First-principles data

| compound | symmetry | measured | method | computed E$_{gap}$ [eV] |
|---|---|---|---|---|
| tetragonal LaSF | P4/nmm | band gap 2.8 eV (optical absorption edge) | HSE06 | 2.4 |
| monoclinic BaAg$_2$Tl | C2/m | - | PBEsol | 0.0 |
| tetragonal Cu$_2$CrSnS$_4$ | I$\bar{4}$2m | - | HSE06 | 1.2 |
| tetragonal Cs$_2$Pb$_3$Te$_3$Cl$_2$ | I4/mmm | - | HSE06 | 1.6 |